Simulation summary

According to PET-OMAD-S (machine-learned potential), hexagonal diamond Si has a cell volume per atom of 20.0 Å^3/atom. When Si (Fd-3m) is measured, the volume is 20.02 Å³/atom (diffraction).

At the MACE-MPA-0 (machine-learned potential) level, In3GaTe4 (space group I422) (+1% biaxial strain in the (001) plane) shows a cell volume per atom of 33.0 Å^3/atom.

At the rigid-ion Morse (force field) level, MgO3Zr (space group Cm, #8) ((001) plane strained biaxially by -3.6%, remaining dimensions unchanged) shows a strain energy Es of 42.06 meV/atom and an average in-plane normal stress (+ tensile, − compressive) of -16.50 GPa.

At the PET-OMAD-S (machine-learned potential) level, LaPSc (space group I4/mmm, #139) shows a G_VRH of 40.43 GPa, an E_VRH of 102.6 GPa, a C11 of 168.6 GPa, a C12 of -4.24 GPa, a C13 of 52.03 GPa and a C33 of 129.3 GPa.

At the PBEsol level, GeSi3Sn2 (space group Imm2, #44) shows a D(E) averaged from about 0.2 eV below to about 0.2 eV above EF of 0.081 states/eV per atom.

At the PBEsol level, HfO5W (space group Pmc21, #26) (in the unit cell of TiWO5) (remark: doubtful) shows a me* of 3.55 m_e.

According to r2SCAN, HgPbSTe (space group R3m, #160) (remark: doubtful: this method may have relaxed the cell to another structure than the given one; without LO-TO splitting) has an ω_max(Γ) of 182 1/cm.

According to PBEsol, HfMoN2 (space group P-3m1, #164) (remark: doubtful) has a D(E) averaged from about 0.2 eV below to about 0.2 eV above EF of 0.267 states/eV per atom and a Fermi-surface average of vF of 3.596 10⁵ m/s.